TiRuAl2 (space group #216), P = 4 GPa; hybrid DFT (HSE06); theoretical minimum direct band gap: 0.950 eV
Ga5Sb3Se3 (space group Pmm2); DFT (r2SCAN); theoretical minimum direct band gap: 0.462 eV
Cu2ScAlSe4 (space group I-42m), +1.5% biaxial strain in the (001) plane, other dimensions held; vdW-DF3-opt1; theoretical minimum direct band gap: 1.189 eV
SnS (space group Cmc21); hybrid DFT (HSE06); theoretical minimum direct band gap: 1.288 eV [observed: SnS (alpha-SnS, orthorhombic Pnma): smallest direct gap 1.3 eV (single crystal, 300 K, spectroscopic ellipsometry)]